Within DFT-LDA, BaSrZr₂O₆ [Amm2] ((001)-plane biaxial strain: -1.5%) is found to have an energy relative to the unstrained structure of 6.664 meV atom⁻¹ and an average in-plane stress (σxx + σyy)/2 (tensile > 0) of -5.006 GPa.
Within MACE-MPA-0 (machine-learned potential), K₂TaSbO₆ [Fm3̄m] is found to have a B0 of 151 GPa.
Within GGA-PBE, antifluorite Mg2Ge [Fm-3m] (at 1 GPa) is found to have a CBM effective mass of 0.22 m_e. In the lab, Mg2Ge (CaF2 type, Fm-3m) at ambient pressure shows an electron mass of 0.18 m_e (lowest conduction subband at X).
In₆Al₂N₇Sb [Cm] was studied in GGA-PBE, where its theoretical VBM–CBM gap equals 0.00 eV.
TiSn₂S₂Se₄ [P3m1] (under uniaxial strain of +2% in the [112̄0] direction, other dimensions fixed) was studied in PBE+D3(BJ), where its energy relative to the unstrained structure equals 2.898 meV atom⁻¹ and its applied uniaxial stress (σ > 0 for tension) equals 2.023 GPa.
Ag2In2SSe3 [C2] (-2.25% uniaxial strain along [100], other dimensions held) was studied in PET-MAD-S 1.6 (machine-learned potential), where its energy relative to the unstrained structure equals 2.740 meV atom⁻¹ and its applied uniaxial stress (σ > 0 for tension) equals -1.420 GPa.
Within SCAN, LiCuO2 [R-3m] (remark: not the ground state) is found to have a largest local spin magnetic moment μ_spin of 0.999 μ_B.
Within GW (G0W0@PBE), InGa₂P₃ [P3m1] (uniaxial strain ε = -1% along [0001]) is found to have a theoretical VBM–CBM gap of 1.80 eV.
Within PET-OMAD-S (machine-learned potential), LuGaAlN₃ [Imm2] is found to have a mean atomic volume of 10.3 Å^3/atom.
BiNbTe₄ [Imma] was studied in GGA-PBEsol, where its mean atomic volume equals 32.5 Å^3/atom.
Al2NbC3 [Immm] was studied in PET-OMAD-S (machine-learned potential), where its E_f equals 0.12 eV per atom.
Pd₂In₂Bi [P3m1] (using the Ni₂In₂Bi cell parameters) was studied in GGA-PBEsol, where its electronic density of states near the Fermi level (within about 0.2 eV) equals 0.360 states/eV per atom.
CoCuAl [F4̄3m] was studied in GGA-PBEsol, where its wavenumber of the lowest-lying optical phonon at the Brillouin zone centre (negative if imaginary) equals 212.5 cm-1.
Within optB88-vdW, ScAlO₃ (scandium aluminate) [R3c] is found to have a hole conductivity effective mass (directional harmonic mean) of 1.121 m_e.
An atomically thin sheet of Sb₃InSe₂Te₄ (εyy = +1.5%, other strain components zero, y in-plane and ⊥ shortest lattice vector) was studied in HSE06@PBE, where its theoretical minimum direct band gap equals 1.367 eV.
SnTiN₂ [R3̄m] was studied in SevenNet-l3i5 (machine-learned potential) (remark: without LO-TO splitting), where its highest-frequency Γ mode without LO–TO splitting equals 509 cm-1.
Within GGA-PBE, V₄OsSb₂ [I4/mcm] is found to have a unit-cell parameter a of 10.07 Å and a c-axis lattice parameter of 4.816 Å.
TiNbC₂ [P4/mmm] was studied in revTPSS, where its electronic density of states near the Fermi level (within about 0.2 eV) equals 0.315 states/eV per atom and its average band velocity magnitude at EF equals 6.337 10⁵ m/s.
Sc₂GaAlO₆ [Cm] was studied in GGA-PBE, where its mean atomic volume equals 11.4 Å^3/atom.
Y2MnCoO6 [P-6m2] (-2% biaxial strain in the (11-20) plane) was studied in GGA-PBEsol (remark: not the ground state), where its c-axis lattice parameter equals 11.05 Å.
TaHf₂NbSi₄ [Pmmm] was studied in r²SCAN, where its mean atomic volume equals 16.5 Å^3/atom.
Sc₂GaN₃ [P3̄m1] was studied in GW (G0W0@LDA), where its theoretical minimum direct band gap equals 3.124 eV.
AlCl₃ (aluminium chloride) [C2/m] (at 2 gigapascals) was studied in HSE06@PBE, where its theoretical minimum direct band gap equals 6.511 eV.
Within GGA-PBEsol, HfZrGe2S8 [P422] is found to have an E_f of -0.86 eV per atom.
Within GGA-PBE, Co₂WMoO₈ [P2] (under uniaxial strain of -3.6% in the [100] direction, other dimensions fixed) is found to have a mean distance to the closest neighbouring atom of 1.884 Å, a minimum first-shell coordination distance d_min of Mo of 1.799 Å and a longest Mo–neighbour distance in the first coordination sphere of 2.138 Å.
Dy2Fe17C3 [R-3m] was studied in GGA-PBE, where its unit-cell parameter a equals 8.606 Å and its c-axis lattice parameter equals 12.49 Å.
Al₂GeSiO₇ [Cm] was studied in revPBE (remark: doubtful: it includes the strain energy of another functional's geometry), where its E_f equals -2.35 eV per atom.
Mg₇Ta [Fm3̄m] (uniaxial strain ε = +3% along [001]) was studied in r2SCAN+rVV10, where its theoretical VBM–CBM gap equals 0.00 eV.
Within HSE, Sn₂ScTaO₆ [Fm3̄m] is found to have a theoretical VBM–CBM gap of 2.77 eV.
Ni [Im-3m] was studied in GGA-PBEsol, where its electronic density of states near the Fermi level (within about 0.2 eV) equals 1.693 states/eV per atom, its average band velocity magnitude at EF equals 2.658 10⁵ m/s, its spin polarisation in the vicinity of the Fermi level equals -57.97 % and its largest local spin magnetic moment μ_spin equals 0.541 μ_B. Experimentally, Ni (Fm-3m) has an ordered moment of 0.62 μB (for Ni, neutron scattering).
Within SevenNet-l3i5 (machine-learned potential), TlPbCl₂Br [Pmma] is found to have a mean atomic volume of 38.8 Å^3/atom.
Within SevenNet-0 (machine-learned potential), Ni₃Cu₄Al₅ [Cmm2] (remark: doubtful: it relaxed to a cell whose proportions differ from the given one's by over 8%) is found to have an E_f of -0.16 eV per atom.